{"formula": "Hg₃Ba₅O", "sg": "I4/mcm, tetragonal", "xc": "r2SCAN+rVV10", "volume [Å³ per atom]": 37.0}
{"formula": "CuSr₄Li₇Si₄O₁₆", "sg": "P-4, tetragonal", "xc": "DFT-r2SCAN", "volume [Å³ per atom]": 11.2}
{"formula": "Pt₁₆Co₈BP₃", "sg": "P4mm, tetragonal", "xc": "DFT-r2SCAN", "volume [Å³ per atom]": 14.1}
{"formula": "AlInRhZr₇", "sg": "P4/mmm, tetragonal", "xc": "DFT-PBEsol", "volume [Å³ per atom]": 20.1}
{"formula": "Nb₆AsSeS₆", "sg": "Pm, monoclinic", "xc": "DFT-r2SCAN", "volume [Å³ per atom]": 18.3}
{"formula": "CaHfN2", "sg": "P4/nmm", "xc": "DFT-r2SCAN", "volume [Å³ per atom]": 15.7}
{"formula": "Lu₅Ge₃", "sg": "I4/mcm, tetragonal", "xc": "DFT-r2SCAN", "volume [Å³ per atom]": 22.9}
{"formula": "Cu₂AcSi₂", "sg": "I4/mmm, tetragonal", "xc": "DFT-r2SCAN", "volume [Å³ per atom]": 18.1}
{"formula": "K2TaNbO6", "sg": "Cm", "xc": "DFT-r2SCAN", "volume [Å³ per atom]": 12.8}
{"formula": "VF₂", "sg": "P-3m1, trigonal", "xc": "r2SCAN+U+rVV10", "volume [Å³ per atom]": 12.2, "observed": "VF2 (P42/mnm): volume = 12.44 Å³/atom (diffraction)"}
{"formula": "ThY₇N₈", "sg": "P4/mmm, tetragonal", "xc": "DFT-r2SCAN", "volume [Å³ per atom]": 15.0}
{"formula": "Nd₆CO₇", "sg": "P312, trigonal", "xc": "DFT-r2SCAN", "volume [Å³ per atom]": 17.5}
{"formula": "GaNb₄C₃", "sg": "P6₃/mmc, hexagonal", "xc": "DFT-r2SCAN", "volume [Å³ per atom]": 12.9}
{"formula": "Nd₃CaNaGeS₄", "sg": "Cm, monoclinic", "xc": "DFT-r2SCAN", "volume [Å³ per atom]": 24.9}
{"formula": "Nb2Si", "sg": "Fddd", "xc": "DFT-r2SCAN", "volume [Å³ per atom]": 16.3}
{"formula": "Zn₃MgLi₄N₄", "sg": "P-43m, cubic", "xc": "DFT-r2SCAN", "volume [Å³ per atom]": 9.7}
{"formula": "Sc2GaAlS6", "sg": "R3m", "xc": "HSE06+D3", "volume [Å³ per atom]": 20.4}
{"formula": "WPt2", "sg": "Immm", "xc": "DFT-PBEsol", "volume [Å³ per atom]": 15.0}
{"formula": "CsPd2Sb2", "sg": "C2/m", "xc": "DFT-r2SCAN", "volume [Å³ per atom]": 30.7}
{"formula": "TlLiNaKF₆", "sg": "P2₁, monoclinic", "xc": "DFT-r2SCAN", "volume [Å³ per atom]": 14.4}
{"formula": "ScSrLiN₂", "sg": "P2₁/c, monoclinic", "xc": "DFT-r2SCAN", "volume [Å³ per atom]": 14.9}
{"formula": "Mo₃SbSe₅", "sg": "Cm, monoclinic", "xc": "r2SCAN+rVV10", "volume [Å³ per atom]": 20.9}
{"formula": "Ga₄Cd", "sg": "I4/m, tetragonal", "xc": "r2SCAN+rVV10", "volume [Å³ per atom]": 18.4}
{"formula": "MgFe2Ir2", "sg": "P4/nmm", "xc": "DFT-r2SCAN", "volume [Å³ per atom]": 14.5}